DFT results

When a Va_Se⁰ center (3-fold site) in Cr₄SbSe₈ (R3̄m, no. 166) (simulation box of 26 atoms) is calculated with r²SCAN, the N(E) within ~0.4 eV of EF is 0.263 states/eV per atom, the degree of spin polarisation around EF is 87.95 %, the net spin magnetic moment per cell is 24.03 μ_B and the largest on-site spin moment is 3.321 μ_B. We ran GGA-PBEsol on Ag₃Pt₂Cu₃ intermetallic (C2/m, no. 12) and found that its V/N is 14 Å3/atom. We ran r²SCAN on ordered ZnTa₀.₅Nb₁.₅N₄ (R3̄m, no. 166) and found that its V/N is 12 Å3/atom. We ran AM05 on the (0001) surface plane of Ta₂Mo₃ intermetallic (R3̄m, no. 166) (9.3 Å thick film) and found that its N(E) within ~0.2 eV of EF is 1.098 states/eV per atom. We ran r²SCAN on a sheet of TiS2 (C2/m) (1 layer) and found that its conduction band minimum below the vacuum level is 5.8 eV. We ran r²SCAN-L on Ag substituting for Mg in BaCa4Mg (P4/mmm) (1 in 4) and found that its N(E) within ~0.4 eV of EF is 1.205 states/eV per atom. We ran AM05 on rubidium lithium copper arsenide (RbLiCuAs) (P2₁/m, no. 11) (remark: doubtful: it includes the strain energy of another functional's geometry) and found that its formation energy from the elements is -0.3 eV atom⁻¹. When Pb substituting for Sn in Nb6FeSn2 (P31m) (1 in 6) is calculated with GGA-PBEsol, the N(E) within ~0.4 eV of EF is 0.811 states/eV per atom. When a (110) surface slab of LaY₃In₂ intermetallic (film thickness ca. 9 Å, Miller–Bravais indices {10-10} in the hexagonal parent, Pb substitution at the outermost In positions) is calculated with HSE, the calculated electronic band gap is 0.0 eV. We ran r²SCAN on the (100) surface plane of cerium nickel phosphide (CeNi₂P₂) (I4/mmm, no. 139) (5.8 Å thick film) (remark: doubtful: it includes the strain energy of another functional's geometry) and found that its E_surf is 1.6 J/m2. We ran GGA-PBEsol on a Pb_Na center in rubidium sodium sulfide (RbNaS) (P4/nmm, no. 129) (sublattice concentration 1/8) and found that its energy of substitution is 2.8 eV. We ran HSE on a Sb_S center (next to 2 Ba, 3 K and 1 Th) in potassium barium thorium sulfide (K₂BaThS₄) (P2/m, no. 10) (sublattice concentration 1/16) (remark: doubtful: it includes the strain energy of another functional's geometry) and found that its energy of substitution is 3.6 eV. We ran GGA-PBEsol on the (001) surface plane of Ir₃Co₄ intermetallic (P1̄, no. 2) (11.6 Å thick film) and found that its E_vac − EF is 5.0 eV. When the (100) surface plane of Pt₈In intermetallic (I4/mmm, no. 139) (16.8 Å thick film) is calculated with r²SCAN, the mean nearest-neighbor separation is 2.742 angstrom, the extent of the slab's atomic coordinates along the surface normal is 15.27 angstrom and the min. internuclear distance is 2.699 angstrom. We ran GGA-PBEsol on ordered Ga₀.₂Al₀.₈N (I4̄, no. 82) (remark: doubtful) and found that its harmonic mean of the directional hole effective masses is 0.614 m_0. We ran DFT-LDA on IrNiCu₄ intermetallic (P4/mmm, no. 123) (remark: doubtful: it includes the strain energy of another functional's geometry) and found that its formation energy from the elements is 0.1 eV atom⁻¹. When a Hf_Ta center in tantalum vanadium carbide (Ta₂V₂C₃) (P1̄, no. 2) (sublattice concentration 1/10) is calculated with optB88-vdW (remark: doubtful: it includes the strain energy of another functional's geometry), the energy of substitution is -0.7 eV. When ZrAuGa (F-43m) is calculated with r²SCAN+D3(BJ)-ATM, the calculated electronic band gap is 0.8 eV. When the (001) surface plane of manganese phosphide (Mn₃P) (Cmcm, no. 63) (3.4 Å thick film) is calculated with HSE (remark: not the ground state), the magnetic moment per atom is 3.2 μ_B/atom. When a H_O center (3-fold site) in indium gallium zinc oxide (InGaZnO₄) (Cmcm, no. 63) (4.17% H-doped) is calculated with HSE, the calculated widest band gap in the vicinity of the Fermi level is 2.834 eV and the calculated HOMO-LUMO gap is 0.000 eV. Experimentally, undoped InGaZnO4 (R-3m) has a band gap of 3.27 eV (powder, optical gap). When In4SeS3 (P1) is calculated with DD-RSH-CAM, the calculated electronic band gap is 1.9 eV. We ran PET-OMat-S (machine-learned potential) on Hf₃TaMn₄ intermetallic (P4/mmm, no. 123) and found that its c44 is 46.60 GPa, its Poisson's ratio (Voigt–Reuss–Hill average) is 0.328, its vL (polycrystal) is 4.318 km s⁻¹, its transverse elastic wave velocity in the polycrystal is 2.184 km s⁻¹ and its Debye temperature ΘD from the average sound velocity is 292.7 K. We ran SevenNet-l3i5 (machine-learned potential) on manganese tin carbide (Mn₃SnC) (Cmcm, no. 63) and found that its Debye temperature ΘD from the average sound velocity is 400.0 K. We ran OFR2 on Ni₁₁AsSi₄ (Ama2, no. 40) (dopants on mutually distant sites) (remark: doubtful: it includes the strain energy of another functional's geometry) and found that its E_int of the pair (< 0 for attraction) is 0.267 eV. When the (100) surface plane of vanadium platinum nitride (V₃PtN) (C2/m, no. 12) (4.4 Å thick film) is calculated with HSE, the calculated electronic band gap is 0.0 eV. When Ni₂LaSbC (Cmcm, no. 63) is calculated with MACE-MPA-0 (machine-learned potential), the compression modulus is 97 GPa. When a Mn_As⁰ center in scandium zirconium manganese arsenide (Sc₃Zr₃MnAs₂) (P31m, no. 157) (simulation box of 27 atoms) is calculated with HSE12s, the N(E) within ~0.4 eV of EF is 0.702 states/eV per atom, the degree of spin polarisation around EF is 26.10 %, the net spin magnetic moment per cell is 7.39 μ_B and the largest on-site spin moment is 4.363 μ_B. We ran HSE on a Va_Cs⁰ center in cesium molybdenum bromide (Cs₂MoBr₆) (Fm3̄m, no. 225) (simulation box of 36 atoms) and found that its net spin magnetic moment per cell is 7 μ_B and its largest on-site spin moment is 1.484 μ_B. We ran v2-sregTM on the (110) surface of Ti2InAl (P4/mmm) (6.1 Å film) and found that its E_vac − EF is 4.2 eV. When a Va_Lu⁰ center (3-fold site) in Lu₅Rh₃ intermetallic (P6₃/mcm, no. 193) (Rh-rich limit, 32-atom supercell) is calculated with HSE (remark: doubtful: it includes the strain energy of another functional's geometry), the formation energy E_f is 1.1 eV. We ran optB88-vdW on a Ca_Mg center (site 1 of 4) in Mg₉In₂Al intermetallic (P4/mmm, no. 123) (sublattice concentration 1/36) (remark: doubtful: it includes the strain energy of another functional's geometry) and found that its energy of substitution is -0.3 eV. When a Pt_Pd⁰ center in ScPt₅Pd₂ intermetallic (I4/mmm, no. 139) (simulation box of 32 atoms) is calculated with HSE, the N(E) within ~0.4 eV of EF is 0.669 states/eV per atom.